mercury telluride (HgTe) (F-43m), at 1 GPa by DFT-PBEsol -> G_Hill 13.91 GPa, VRH Young's modulus 37.98 GPa, elastic stiffness constant C11 57.24 GPa, elastic stiffness constant C12 41.92 GPa, elastic stiffness constant C44 20.72 GPa, νH 0.365; vs measured: HgTe (F-43m) at ambient pressure: shear modulus 14.7 GPa, Young's modulus 39.4 GPa (290 K, Hill average from single-crystal stiffnesses), C44 22.2 GPa, Poisson's ratio 0.344 (isotropic average of measured elastic constants); HgTe (zincblende, F-43m) at ambient pressure: C11 54.8 GPa (290 K), C12 38.1 GPa (290 K)
TiO2(B) (C2/m) by DFT-r2SCAN -> G_Hill 68.02 GPa, VRH Young's modulus 183.3 GPa, νH 0.347, longitudinal sound velocity vl (polycrystalline) 8.865 km/s, transverse sound velocity vt of the polycrystalline aggregate 4.288 km/s; vs measured: TiO2 (phase not stated): shear modulus 113 GPa (polycrystal, 298 K); TiO2 (rutile, P42/mnm): Young's modulus 284.2 GPa (polycrystal, 298 K), longitudinal speed of sound 9.21 km/s, transverse speed of sound 5.14 km/s (polycrystal); TiO2 (tetragonal): Poisson's ratio 0.268 (293 K, polycrystal average from single-crystal data)
Hg3SSe2TeZn (Cm) by DFT-PBEsol -> G_Hill 15.96 GPa, VRH Young's modulus 43.45 GPa, Γ-point frequency of the computational cell's topmost phonon branch 268.5 1/cm, mixing energy relative to Hg3ZnS3Te and Hg3ZnSe3Te in the R3m structure 2.206 meV/atom, νH 0.362, longitudinal sound velocity vl (polycrystalline) 3.147 km/s
Cd4HgSe4Te (Imm2) by DFT (LDA) -> G_Hill 15.57 GPa, VRH Young's modulus 42.60 GPa, νH 0.368, longitudinal sound velocity vl (polycrystalline) 3.436 km/s, transverse sound velocity vt of the polycrystalline aggregate 1.572 km/s, Debye temperature from elastic constants 172.0 K
Ag2HgSSe3Si (Cm) by BEEF-vdW -> G_Hill 9.96 GPa, VRH Young's modulus 27.06 GPa, νH 0.359, longitudinal sound velocity vl (polycrystalline) 2.843 km/s, transverse sound velocity vt of the polycrystalline aggregate 1.333 km/s
IrRh2Al3 (Cmmm) by PET-OMat-S (machine-learned potential) -> G_Hill 95.24 GPa, VRH Young's modulus 246.8 GPa, νH 0.296, longitudinal sound velocity vl (polycrystalline) 5.800 km/s, transverse sound velocity vt of the polycrystalline aggregate 3.123 km/s, Debye temperature from elastic constants 435.1 K
As3Ga2In2Sb (Fmm2) by DFT-PBEsol -> G_Hill 29.92 GPa, VRH Young's modulus 76.39 GPa, Γ-point frequency of the computational cell's topmost phonon branch 238.3 1/cm, νH 0.277, estimated Vickers hardness (empirical correlation) 4.518 GPa, longitudinal sound velocity vl (polycrystalline) 4.181 km/s
Cd4HgS4Te (I-4m2) by Stillinger-Weber (force field) -> G_Hill 31.15 GPa, VRH Young's modulus 79.33 GPa, elastic stiffness constant C11 100.2 GPa, elastic stiffness constant C12 31.38 GPa, elastic stiffness constant C13 42.33 GPa, elastic stiffness constant C33 92.46 GPa
BaCa2S3 (Immm) by SevenNet-l3i5 (machine-learned potential) -> G_Hill 23.44 GPa, VRH Young's modulus 59.76 GPa, νH 0.275, longitudinal sound velocity vl (polycrystalline) 4.934 km/s, transverse sound velocity vt of the polycrystalline aggregate 2.749 km/s, Debye temperature from elastic constants 300.2 K
BaSrCl4 (P4/mmm), 1 + 1 superlattice by DFT-PBEsol -> G_Hill 13.73 GPa, VRH Young's modulus 36.52 GPa, νH 0.330, longitudinal sound velocity vl (polycrystalline) 3.965 km/s, transverse sound velocity vt of the polycrystalline aggregate 1.997 km/s, Debye temperature from elastic constants 215.8 K
GeO2 (Fddd) by PET-OMAD-S (machine-learned potential) -> G_Hill 88.55 GPa, VRH Young's modulus 227.5 GPa, Γ-point frequency of the computational cell's topmost phonon branch 790.5 1/cm, νH 0.285, longitudinal sound velocity vl (polycrystalline) 7.299 km/s, transverse sound velocity vt of the polycrystalline aggregate 4.004 km/s; vs measured: GeO2 (amorphous): Poisson's ratio 0.21; GeO2 (amorphous, vitreous): shear modulus 18.1 GPa (298 K), Young's modulus 43.3 GPa (298 K); GeO2 (rutile, P42/mnm): longitudinal speed of sound 8.56 km/s (293 K, Hill average of single-crystal elastic constants, ultrasonic pulse), transverse speed of sound 4.9 km/s (298 K)
Ca4SSe7Sn2 (Pm) by DFT-PBEsol -> G_Hill 25.68 GPa, VRH Young's modulus 65.82 GPa, Γ-point frequency of the computational cell's topmost phonon branch 279.0 1/cm, mixing energy relative to Ca2SnS4 and Ca2SnSe4 in the Pbam structure -4.235 meV/atom, νH 0.281, longitudinal sound velocity vl (polycrystalline) 4.261 km/s